We ran r²SCAN+U on Sr₂MnGe₂O₇ melilite and found that its net spin moment is 0.0 μ_B/atom.

When LiMnFe4O8 (C2/m) is calculated with PBE+U, the volume is 11 Å3/atom.

We ran DFT-r2SCAN on NaCl-type CeO and found that its Young's modulus (Y) is 216 GPa.

When Na₂Tl₅In (I4/mmm, #139) is calculated with DFT-r2SCAN, the E_f is -0.1 eV atom⁻¹.

When BaPtPb₃ (I4mm, #107) is calculated with DFT-r2SCAN, the net spin moment is 0.0 μ_B/atom.

We ran DFT-PBE on CaSc3O5 (C2/m) and found that its net spin moment is 0.0 μ_B/atom.

We ran DFT-r2SCAN on γ-Fe₂WO₆ and found that its volume is 10 Å3/atom. Experimentally, it has a volume of 10.59 Å³/atom (diffraction).

When Au₁₂S₅Br₂ (I4̄2m, #121) is calculated with r²SCAN+rVV10, the volumetric mass density is 9.65 g cm⁻³, the signed distance to the hull of all other phases (positive above) is 30 meV atom⁻¹ and the cohesive energy of the solid is 3.41 eV atom⁻¹.